Calculated properties

cubic TiCo₂Mn (Fm3̄m, #225) / PET-OMat-S (machine-learned potential) / volume 12.5 Å³ per atom
C15 ZrV₂ / DFT-PBEsol / density 6.717 g/cm³ / mean distance to the nearest neighbour 2.713 Å / lattice constant a 7.255 Å / mean distance from the V site to its 6 nearest neighbours 2.565 Å [experiment: density = 6.4 g/cm³, a = 7.45 Å]
cubic SnH₂ (Fm3̄m, #225) / PET-MAD-S 1.6 (machine-learned potential) / shear modulus (Hill average) 11.34 GPa / Young's modulus (Hill average) 31.72 GPa / elastic constant C11 65.18 GPa / elastic constant C12 45.77 GPa / elastic constant C44 12.58 GPa / Poisson's ratio (Hill average) 0.399
ScAlIn2N4 (P2/m) / hybrid DFT (HSE06) / computed smallest direct gap 2.314 eV
NbCrCSi (P4/mmm) / DFT-PBE / net moment 0.43 μB per atom
tetragonal Cs₂PtCl₄ (P4/mmm, #123) / DFT (r2SCAN) / lowest optical phonon at the zone centre (negative if imaginary) 53.66 cm⁻¹
rhombohedral Zr₂CN (R3̄m, #166) / DFT-PBE / lattice constant a 3.292 Å / lattice constant c 16.13 Å / density 6.860 g/cm³ / mean distance to the nearest neighbour 2.324 Å
rhombohedral Zn₃InAlO₆ (R3m, #160), under uniaxial strain of +1.5% in the [112̄0] direction / DFT-PBE / hole mass (harmonic mean over directions) 1.045 m_e / energy relative to the unstrained cell 1.128 meV/atom / uniaxial stress, positive in tension 2.115 GPa
rhombohedral ZrTiGe₂ (R3̄m, #166), under uniaxial strain of -0.8% in the [0001] direction / rev-vdW-DF2 / density of states within about 0.2 eV of the Fermi level 0.262 states/eV per atom / energy relative to the unstrained cell 0.083 meV/atom / uniaxial stress, positive in tension -0.306 GPa
PbGeO2 (P4/nmm) / vdW-DF-cx / lowest optical phonon at the zone centre (negative if imaginary) 35.82 cm⁻¹
monoclinic In₄Ga₂Sb₃As₃ (Cm, #8) / PET-MAD-S 1.6 (machine-learned potential) / lowest optical phonon at the zone centre (negative if imaginary) 37.78 cm⁻¹
Li3LaPAs (P3m1) / DFT (r2SCAN) / volume 18.6 Å³ per atom
GeSiO4 (P21/c), +1% uniaxial strain along [010] / DFT-PBEsol / volume 8.7 Å³ per atom
trigonal Mg₂STe (P3m1, #156), +2% biaxial strain parallel to (0001), zero out-of-plane strain / DFT-PBEsol / lowest optical phonon at the zone centre (negative if imaginary) 31.87 cm⁻¹ / mean electronic relative permittivity 5.055 / long-wavelength refractive index (mean over directions) 2.248
monoclinic NbVO₅ (Cm, #8), under +6.75% shear between [010] and [100] / DFT-PBE / energy relative to the unstrained cell 5.211 meV/atom / shear stress 1.866 GPa
monoclinic ZrTa₂C₃ (C2/m, #12) / DFT-PBEsol / volume 11.5 Å³ per atom
tetragonal ScAlN₂ (P4/mmm, #123), under +1.5% shear between [100] and [001] / optB86b-vdW / hole mass (harmonic mean over directions) 0.319 m_e / energy relative to the unstrained cell 1.419 meV/atom / shear stress 3.008 GPa
cubic Y₄Sb₂Te₃ (P4̄3m, #215), same cell size and shape as Y₄As₂Te₃ / hybrid DFT (HSE06) / computed band gap 0.00 eV
orthorhombic CoNiPAs (Pmm2, #25) / DFT (r2SCAN) / volume 12.9 Å³ per atom
orthorhombic HfTiGe₂Si₂ (F222, #22), ε_biax = +0.8% in the (010) plane / DFT-PBEsol / density of states within about 0.2 eV of the Fermi level 0.347 states/eV per atom / energy relative to the unstrained cell 2.425 meV/atom / mean in-plane stress, positive in tension 2.947 GPa
trigonal Zn₆Te₅S (P31m, #157) / MACE-MPA-0 (machine-learned potential) / volume 28.1 Å³ per atom
hexagonal GaBN₂ (P6̄2m, #189), under 0.5 GPa / rev-vdW-DF2 / volume 11.4 Å³ per atom
Cu4Cd4AsP3 (P-43m), on the lattice of Cu4Zn4AsP3 / DFT-PBE / density of states within about 0.4 eV of the Fermi level 0.061 states/eV per atom
monoclinic Na₆SnWO₈ (P2, #3), ε_biax = +1.2% in the (001) plane / DFT-PBEsol / lattice constant a 5.516 Å / lattice constant b 6.680 Å / lattice constant c 5.769 Å / density 4.719 g/cm³ / mean distance to the nearest neighbour 2.094 Å / shortest distance from O to its first shell of neighbours 1.845 Å